DFT results

PBEsol predicts that Ga2AlN3 (space group I-4m2) (-0.5% biaxial strain in the (001) plane) has a computed minimum direct band gap of 2.405 eV. Experiment gives Ga2AlN3 (alloy, P63mc) a band gap of 4.09 eV (film, photoluminescence peak).
r2SCAN gives tetragonal Al2AsSb (space group P-4m2, no. 115) (+1.5% biaxial strain in the (001) plane, other dimensions held) a CBM effective mass of 0.16 m_e.
SevenNet-0 (machine-learned potential) gives gamma-TiCu (space group P4/nmm, no. 129) a volume per atom of 14.4 Å³/atom. When it is measured, the volume is 14.22 Å³/atom (diffraction).
PET-OMAD-S (machine-learned potential) gives half-Heusler ScNiSb (space group F-43m) a compression modulus of 108 GPa.